crystal & symmetry & case & expt. & theory & remark & result \\
\hline
wurtzite AlN & P63mc & neutral Al vacancy, 36-atom cell, Al-rich & - & r2SCAN & - & formation energy 9.57 eV \\
cubic Laves phase Mg2La & - & neutral interstitial Mg, supercell size: 24 atoms & - & r2SCAN & - & largest shift of a host atom 1.273 Å \\
BAs & P-6m2 & isolated sheet, 4L & - & rev-vdW-DF2 & - & cleavage energy 0.34 J/m² \\
BiSb3S3Te3 & Cm & neutral Te vacancy (next to 3 Sb), 30-atom supercell, elemental reference states & - & SevenNet-l3i5+D3(BJ) (machine-learned potential) & - & formation energy 0.95 eV \\
α-Pt2Si(100) surface & - & 6.0 Å thick film & - & WC & - & density of states within about 0.2 eV of the Fermi level 0.314 states/eV per atom \\
NiAs-type MgTe & P63/mmc & neutral interstitial Te, Mg-rich environment, 48 atoms per supercell & - & PBEsol & - & formation energy 3.94 eV \\
BaCu2As2 & - & slab model of the (101) surface, slab thickness of about 8 Å, indexed in the ordered cell, As atoms nearest the surface replaced with Sb & - & LDA & - & calculated band gap 0.00 eV \\
MgGeO2(001) surface & Pnma & 10.1 Å thick film & - & PBE0@PBE & - & calculated smallest direct gap 3.487 eV \\
wurtzite SiC(10-10) surface & - & H-capped slab of thickness 5.3 Å & - & PBE+D3 & - & electron affinity 1.66 eV \\
Cd2ZnSTe2 & P3m1 & neutral Te-on-Cd antisite defect (next to 3 S and 1 Te), 24-atom supercell, elemental reference states & - & PBE+D3(BJ) & doubtful: it includes the strain energy of another functional's geometry & formation energy 2.89 eV \\
zinc-blende AlP & F-43m & neutral Al vacancy, 54-atom cell, P-rich & - & r2SCAN & doubtful & formation energy 4.00 eV \\
PtNiGe2(100) surface & Pmn21 & 7.3 Å thick film & - & PBE & - & work function 4.62 eV \\
Te5Se & C2 & (100) surface, 5.9 Å film & - & PBEsol & - & mean distance to the nearest neighbour 2.901 Å; distance between the film's outermost nuclei 3.342 Å; shortest distance between two atoms 2.862 Å \\
B2AsSb(11-20) surface & P3m1 & 3.6 Å thick film & - & LAK & - & ionization energy 5.39 eV \\
Be3HgS2Se2(11-20) surface & R3m & 9.1 Å thick film & - & PET-OMAD-S (machine-learned potential) & - & surface energy 0.22 J/m² \\
NbTaTi2O8 & C2/m & - & - & MACE-MPA-0 (machine-learned potential) & - & bulk modulus 196 GPa \\
Ba2Ag4HfZrO8 & P-1 & - & - & MACE-MPA-0 (machine-learned potential) & - & shear modulus (Hill average) 26.83 GPa; Young's modulus (Hill average) 72.47 GPa; highest zone-centre vibration of the computed cell 604.2 cm⁻¹; energy of mixing from BaAg2HfO4 and BaAg2ZrO4 in the C2/m structure -0.515 meV/atom; Poisson's ratio (Hill average) 0.350; longitudinal speed of sound in a polycrystal 4.365 km/s \\
Ga2AsBi(11-20) surface & R3m & 10.5 Å thick film & - & revPBE & doubtful: it includes the strain energy of another functional's geometry & surface energy 0.22 J/m² \\
Sn2STe(11-20) surface & R-3m & 6.4 Å thick film & - & HSE06 & doubtful: the step to a band edge, which was taken from another method's bands, may not hold here & work function 4.40 eV \\
Ba3SrZr4O12 & Pm & - & - & PBE & - & electron effective mass 0.57 electron masses \\
Nb2CSn MAX phase & - & O atom occupying a C lattice site, x_O = 12.5% & - & r2SCAN & - & density of states within about 0.4 eV of the Fermi level 0.482 states/eV per atom \\
Sn3SSe5 & Cm & isolated sheet, layer count 1 & - & PBE+D3(BJ) & - & cleavage energy 0.36 J/m² \\
monoclinic AlNbO4 & - & - & a = 12.156, b = 3.735, c = 6.489 Å (X-ray powder diffraction, on the paper's own axes) & PBE & - & lattice constant a 12.26 Å; lattice constant b 3.796 Å; lattice constant c 6.542 Å; density 4.212 g/cm³; mean distance to the nearest neighbour 1.876 Å; β of the conventional cell 107.8 ° \\
InGaS3(10-10) surface & R32 & 7.4 Å thick film & - & PET-MAD-S 1.6 (machine-learned potential) & - & surface energy 0.04 J/m² \\